AuInGa (F-43m); DFT (r2SCAN); volume: 21.5 Å³ per atom
orthorhombic NdIrGe (No. 62); DFT (r2SCAN); volume: 20.1 Å³ per atom
triclinic KAm2Cl8 (No. 2); r2SCAN+rVV10; volume: 29.4 Å³ per atom
tetragonal Cs3CdCl5 (No. 140); r2SCAN+rVV10; volume: 34.4 Å³ per atom
orthorhombic K4TlPu3O12 (No. 69); DFT (r2SCAN); volume: 16.5 Å³ per atom
tetragonal SrSc4Zn5 (No. 123); DFT (r2SCAN); volume: 20.1 Å³ per atom
monoclinic CaOsBr6 (No. 12); r2SCAN+rVV10; volume: 34.4 Å³ per atom
orthorhombic Au5As3 (No. 38); DFT (r2SCAN); volume: 19.5 Å³ per atom
hexagonal Y6RuGa2 (No. 189); DFT (r2SCAN); volume: 25.7 Å³ per atom
triclinic LiTl4Ni4O12 (No. 1); r2SCAN+U; volume: 10.8 Å³ per atom
Ta6Cr5Fe (Immm); DFT (r2SCAN); volume: 14.7 Å³ per atom
rhombohedral SrNi4Sb2 (No. 166); DFT (r2SCAN); volume: 17.9 Å³ per atom
monoclinic Mg3Cu4Al2 (No. 12); DFT (r2SCAN); volume: 14.9 Å³ per atom
tetragonal C8H4CuN4NiS4 (No. 131); r2SCAN+rVV10; volume: 17.0 Å³ per atom [experiment: volume 17.05 Å³/atom (298 K, diffraction)]
tetragonal Hf2FeNi (No. 123); DFT (r2SCAN); volume: 15.8 Å³ per atom
orthorhombic Ti2Co3Ni3 (No. 47); DFT (r2SCAN); volume: 11.4 Å³ per atom
tetragonal Li2AgF6 (No. 136); DFT (r2SCAN); volume: 11.2 Å³ per atom
monoclinic BaZn2F6 (No. 12); DFT (r2SCAN); volume: 15.9 Å³ per atom
Sb(CH3)(N3)2 (P-1); r2SCAN+rVV10; volume: 12.5 Å³ per atom [experiment: volume 13.17 Å³/atom (173 K, diffraction)]
monoclinic Mg5Co (No. 12); DFT (r2SCAN); volume: 19.7 Å³ per atom
tetragonal Tl2CuNiF6 (No. 123); r2SCAN+U; volume: 13.8 Å³ per atom
orthorhombic GeSeCl2 (No. 52); r2SCAN+rVV10; volume: 28.6 Å³ per atom
Tl2VBr4Cl2 (C2/m); r2SCAN+U+rVV10; volume: 27.7 Å³ per atom
orthorhombic PtRuO4 (No. 65); DFT (r2SCAN); volume: 10.7 Å³ per atom